DFT results

HSE predicts that Ni<sub>6</sub>SiSb (P4/mmm) has a calculated band gap of 0.00 eV.
HLE16 gives Nb3VO10 (P1) a calculated band gap of 2.25 eV.
HSE gives ordered Ag<sub>2</sub>Te<sub>0.75</sub>Se<sub>0.25</sub> (P1) a calculated band gap of 0.31 eV.
HISS predicts that La<sub>3</sub>AlC (Pm-3m) has a calculated band gap of 0.00 eV.
GW (G0W0 from LDA) predicts that rock-salt SrO (Fm-3m) (at 8 GPa) has a calculated band gap of 5.33 eV. As measured, SrO (Fm-3m) at ambient pressure has a band gap of 5.7 eV.
HSE12 predicts that ordered Hf<sub>0.5</sub>Ti<sub>0.5</sub>S<sub>2</sub> (Pmn2<sub>1</sub>) has a calculated band gap of 1.39 eV.
r²SCAN predicts that Na<sub>2</sub>CdTe<sub>2</sub> (P3m1) has a calculated band gap of 1.07 eV.
LDA gives argyrodite Li<sub>6</sub>PO<sub>5</sub>Br a calculated band gap of 5.33 eV.
HSE12 predicts that AlB<sub>2</sub>N<sub>3</sub> (I-4m2) (biaxial ε<sub>∥</sub> = +2.25%, (110) plane) has a calculated band gap of 4.60 eV.
rev-vdW-DF2 predicts that YAgAl (P-62m) has a calculated band gap of 0.00 eV.
HSEsol gives LiScIrAs (F-43m) (keeping the LiScIrSb lattice) a calculated band gap of 0.00 eV.
HSE gives delafossite RhPdO<sub>2</sub> (uniaxial strain ε = -1% along [11-20]) a calculated band gap of 0.00 eV. Experimentally, unstrained RhPdO2 (R-3m) has a band gap of 0 eV (metallic, no gap).